Computed values

r2SCAN meta-GGA gives YIn$_{2}$Te$_{2}$S$_{2}$ in Cm (cell parameters taken from ScIn$_{2}$Te$_{2}$S$_{2}$) a mean distance to the nearest neighbour of 2.774 Å and a mean distance from the Y site to its 3 nearest neighbours of 2.717 Å.
r2SCAN meta-GGA predicts that In$_{2}$Al$_{2}$N$_{3}$As in Pm (biaxially strained by -3% in the (001) plane, cell otherwise fixed) has a mean distance to the nearest neighbour of 2.011 Å, a shortest distance from Al to its first shell of neighbours of 1.863 Å and a longest distance from Al to its first shell of neighbours of 1.950 Å.
DFT (PBEsol) predicts that CuInBr$_{4}$ in I$\bar{4}$ has an elastic constant C33 of 17.94 GPa, an elastic constant C44 of 8.66 GPa, a Poisson's ratio (Hill average) of 0.211, a longitudinal speed of sound in a polycrystal of 1.800 km/s, a transverse speed of sound in a polycrystal of 1.089 km/s and an elastic Debye temperature of 114.4 K.
r2SCAN+SOC predicts that Cu3AsS4 in P-43m has a volume of 18.2 Å³/atom. As measured, Cu3AsS4 (Pmn21) has a volume of 18.37 Å³/atom (diffraction).
DFT-LDA gives Sc$_{2}$SiGeSe$_{6}$ in R3 a highest zone-centre vibration of the computed cell of 456.4 cm⁻¹ and an energy of mixing from ScSiSe3 and ScGeSe3 in the R-3 structure of 0.371 meV/atom.
optB88-vdW predicts that Pt$_{4}$PdAu in P2/m has a density of states within about 0.4 eV of the Fermi level of 1.330 states/eV per atom.
evGW0@PBEsol predicts that LaScO$_{3}$ in R3c has a theoretical band gap of 6.87 eV. Measurements on LaScO3 (Pnma) find a band gap of 6.0 eV (onset of optical conductivity).
DFT (PBEsol) predicts that Y$_{2}$TeSeF$_{2}$ in C2/m (+0.5% biaxial strain parallel to (010)) (remark: doubtful) has a mean electronic relative permittivity of 7.039 and a long-wavelength refractive index (mean over directions) of 2.653.
DFT (PBEsol) predicts that Cs$_{2}$KRbAu$_{2}$P$_{2}$ in Pm has a lowest optical phonon at the zone centre (negative if imaginary) of 34.43 cm⁻¹.
HSE06+D3(BJ) predicts that In$_{3}$Te$_{4}$ in R$\bar{3}$m (uniaxial strain ∥ [1$\bar{1}$00]: -1.5%) has a density of states within about 0.2 eV of the Fermi level of 0.176 states/eV per atom, an energy relative to the unstrained cell of 1.353 meV/atom and a uniaxial stress, positive in tension of -0.995 GPa.
HSE06 hybrid DFT predicts that VPt$_{2}$ in Cmcm has a density of states within about 0.2 eV of the Fermi level of 0.406 states/eV per atom.
DFT-LDA predicts that MgAgAs in P4/nmm has a density of states within about 0.2 eV of the Fermi level of 0.103 states/eV per atom.
SCAN gives NbRuNiCu in Pmmm a formation energy of -0.18 eV/atom.
DFT (PBEsol) predicts that RbBiSeTe in R3m has an electron effective mass of 0.14 m_e.
DFT (PBEsol) predicts that Ge$_{2}$BiSbSe$_{5}$ in Cm has a formation energy of -0.24 eV/atom.
r2SCAN meta-GGA gives HgPbSnSe$_{3}$ in P3m1 a density of states within about 0.2 eV of the Fermi level of 0.085 states/eV per atom.
r2SCAN+rVV10 gives WV3S6Te2 in P3m1 (remark: without LO-TO splitting) a highest zone-center phonon of 417 cm-1.
HSE06 hybrid DFT gives Sn$_{2}$ZrS$_{2}$Se$_{4}$ in P$\bar{3}$m1 (cell parameters taken from Sn$_{2}$TiS$_{2}$Se$_{4}$) a theoretical band gap of 0.98 eV.
DFT-LDA gives K$_{2}$MoF$_{5}$ in P4/mmm (remark: not the ground state) a largest spin moment on one atom of 1.954 μB.
HSE06 hybrid DFT gives NbNi in P4/nmm a formation energy of -0.14 eV/atom. In the lab, NbNi (phase not stated) shows a formation enthalpy of -45.2 kJ/mol.
DFT (PBEsol) predicts that La$_{3}$Au$_{3}$SbAs$_{2}$H$_{3}$ in R3 has a theoretical band gap of 0.27 eV.
DFT (PBEsol) predicts that RbKCdO2 in I4mm has a formation energy of -1.12 eV/atom.
HSE06 hybrid DFT predicts that CdIn$_{2}$GeAs$_{4}$ in I$\bar{4}$2m has a theoretical band gap of 0.43 eV.
DFT (PBEsol) gives Ta$_{3}$W$_{2}$Nb in P4/mmm a volume of 16.9 Å³/atom.